Simulation summary

CuRu2Nb (P4/mmm); PET-OMat-S (machine-learned potential); G_Hill: 102.3 GPa; isotropic Young's modulus in the Voigt–Reuss–Hill (VRH) scheme: 265.2 GPa; elastic modulus C11: 311.8 GPa; elastic modulus C12: 137.9 GPa; elastic modulus C13: 190.0 GPa; elastic modulus C33: 294.8 GPa
Au2HfSc2 (P-3m1); HSE06 hybrid DFT; D(E) averaged from about 0.2 eV below to about 0.2 eV above EF: 0.539 states/eV per atom
TiZrHfSe6 (P312), under 1.5 GPa; r2SCAN+SOC; D(E) averaged from about 0.2 eV below to about 0.2 eV above EF: 0.096 states/eV per atom
BiBa2SbO5 (P21); DFT (PBEsol); mean electronic dielectric constant ε∞: 5.347; orientationally averaged refractive index in the long-wavelength limit: 2.312
Ag4HfMg (Cmmm), under 6 GPa; HSE06 hybrid DFT; average volume per atom: 17 Å3/atom
ordered Cd0.2Mg0.8S0.8Se0.2 (I-4m2), (110) in-plane biaxial strain of -4.5%; PET-OMat-S (machine-learned potential); strain-induced change in total energy: 17.55 meV atom⁻¹; average in-plane stress (tensile positive): -2.712 GPa
hexagonal perovskite NiBaO3; PBEsol+DMFT; largest long-lived d-shell local moment in the paramagnetic state: 0.027 Bohr magnetons; largest instantaneous d-shell magnetic moment: 1.181 Bohr magnetons
InAs (I4/m); r2SCAN meta-GGA (remark: without LO-TO splitting); highest Γ-point phonon frequency: 150 cm^-1; vs measured: InAs (zinc blende, F-43m): highest zone-centre phonon = 217.3 cm⁻¹ (300 K, Raman)
TlMoHf2 (Cmmm); r2SCAN meta-GGA; lattice constant a: 4.891 Å; length of lattice vector b: 4.895 Å; unit cell dimension c: 6.750 Å; ρ_calc: 13.51 g/cm3; mean NN distance: 2.923 Å; mean nearest-neighbour (NN) distance of thallium for a coordination number of 14: 3.231 Å
Co2Si (P63/mmc); r2SCAN meta-GGA (remark: without LO-TO splitting); highest Γ-point phonon frequency: 432 cm^-1
AgNi3Co2 (P4/mmm), (001) in-plane biaxial strain of -0.75%; HSE06 hybrid DFT; average volume per atom: 13 Å3/atom
PbIrNb (F-43m); mBJ (remark: doubtful); directionally averaged hole effective mass (harmonic mean): 0.399 m₀
MoS2 (R-3m); rVV10; average volume per atom: 18 Å3/atom; vs measured: MoS2 (R3m): volume = 17.73 Å³/atom (diffraction)
LaLiTe2 (R-3m); HSE06 hybrid DFT; ΔEf: -1.6 eV atom⁻¹
AgH4MoNSe4 (I-4); HSE06+D3; calculated band gap: 1.6 eV
MgPbP2 (I-42d), on the lattice of MgGeP2; r2SCANh; calculated minimum direct energy gap: 1.753 eV